SnZr3STe7 in P3m1, no. 156 (-3.6% biaxial strain parallel to (0001), zero out-of-plane strain) was studied in HSE06, where its calculated VBM–CBM gap equals 0.00 eV.
YAuOS in Cmme, no. 67 was studied in HSE06, where its calculated VBM–CBM gap equals 1.15 eV.
ErSF in P4/nmm was studied in SOGGA (remark: not the ground state), where its calculated VBM–CBM gap equals 0.00 eV.
Within HISS, TiMo3Ru4 in P-6m2, no. 187 is found to have a calculated VBM–CBM gap of 0.00 eV.
Within r2SCAN+SOC, ordered Cd0.5Zn0.5Se0.5Te0.5 in I212121, no. 24 (at 6 gigapascals) is found to have a calculated VBM–CBM gap of 1.17 eV.
When unstrained SiO2 (amorphous, fused silica) is measured, the band gap is 9.0 eV (298 K). Within PBEsol, moganite (SiO2) ((010) in-plane biaxial strain of +0.5%) is found to have a calculated VBM–CBM gap of 5.67 eV.
TiGeO4 in Cmmm, no. 65 was studied in QSGW, where its calculated VBM–CBM gap equals 3.97 eV.
isoferroplatinum (FePt3) was studied in HSE06 (remark: not the ground state), where its calculated VBM–CBM gap equals 0.00 eV.
Within BLYP, BaPtZn in P-6m2, no. 187 is found to have a calculated VBM–CBM gap of 0.00 eV.
LiSbTe2 in R-3m, no. 166 was studied in PBEsol+D3(BJ), where its calculated VBM–CBM gap equals 0.68 eV.
YScAl2N4 in C2/m was studied in LDA, where its calculated VBM–CBM gap equals 0.66 eV.
Within r2SCAN+D4, CsRb4AgO2Te in P4/mmm is found to have a calculated VBM–CBM gap of 1.58 eV.
SrYGa4 in I-4m2, no. 119 was studied in HSE06, where its calculated VBM–CBM gap equals 0.00 eV.
SrMg2AsSb in P3m1 was studied in HSE06, where its calculated VBM–CBM gap equals 1.53 eV.
As measured, unstrained La3InO (perovskite, Pm-3m) has a band gap of 0 eV (a metal, no gap). antiperovskite La3InO (under uniaxial strain of +0.75% in the [110] direction) was studied in HSE06, where its calculated VBM–CBM gap equals 0.00 eV.
When unstrained SnS2 (4-layer polytype, P63mc) is measured, the band gap is 2.22 eV (optical absorption). 4H-SnS2 in P63mc (+1.5% shear strain between [1-100] and [11-20]) was studied in HSE06+D3, where its calculated VBM–CBM gap equals 2.24 eV.
Within PBEsol+D3, MgCdCuInSe4 in Cm, no. 8 is found to have a calculated VBM–CBM gap of 0.00 eV.
Within PBEsol+DMFT, Pt2CoAl3 in P4/mmm, no. 123 (under uniaxial strain of +0.75% in the [110] direction) is found to have a calculated VBM–CBM gap of 0.00 eV.
HfPdCuIn in F-43m (+4.5% biaxial strain in the (110) plane, other dimensions held) was studied in HSE06, where its calculated VBM–CBM gap equals 0.00 eV.
Within HSE06, Zr3CuAl3Ge2 in P-62m, no. 189 is found to have a calculated VBM–CBM gap of 0.00 eV.
GaAl6Sb7 in R3m, no. 160 was studied in GW (G₀W₀@PBE), where its calculated VBM–CBM gap equals 1.36 eV.
Within r2SCAN, TiIr7 in Fm-3m (-1% biaxial strain in the (001) plane) is found to have a calculated VBM–CBM gap of 0.00 eV.
Within PBEsol, Y2ZrTaAs2 in Immm, no. 71 is found to have a calculated VBM–CBM gap of 0.00 eV.
Within GW (G₀W₀@PBEsol), fluorite-type CoSi2 is found to have a calculated VBM–CBM gap of 0.00 eV.
Within HSE06, ordered Rb0.5Cs0.5CdAs in P-3m1, no. 164 (lattice parameters set to RbCsZn2As2 values) is found to have a calculated VBM–CBM gap of 0.66 eV.
When MgSiN2 (wurtzite-type superstructure, orthorhombic, Pna21) at ambient pressure is measured, the band gap is 5.6 eV (powder, X-ray absorption and emission spectroscopy). MgSiN2 in I-42d, no. 122 (at 15 gigapascals) was studied in HISS, where its calculated VBM–CBM gap equals 5.61 eV.
Cd5SSe2Te2 in I4mm was studied in HSE06, where its calculated VBM–CBM gap equals 0.00 eV.
Experimentally, unstrained GeTe (R3m) has an optical gap of 0.8 eV (crystalline, approximate absorption edge, probably Burstein-shifted above the true gap). Within HISS+SOC, alpha-GeTe in R3m (+0.75% shear strain between [0001] and [1-100]) is found to have a calculated VBM–CBM gap of 0.70 eV.
BeInAlTe4 in I-4, no. 82 was studied in DD-r2SCANH, where its calculated VBM–CBM gap equals 1.66 eV.
LiTiRhPb in F-43m (at 5 GPa) was studied in HSE06, where its calculated VBM–CBM gap equals 1.58 eV.
CsYS2 in R3m, no. 160 was studied in HSE06, where its calculated VBM–CBM gap equals 3.27 eV.
ordered HgSe0.75S0.25 in Amm2, no. 38 was studied in HSEsol, where its calculated VBM–CBM gap equals 0.00 eV.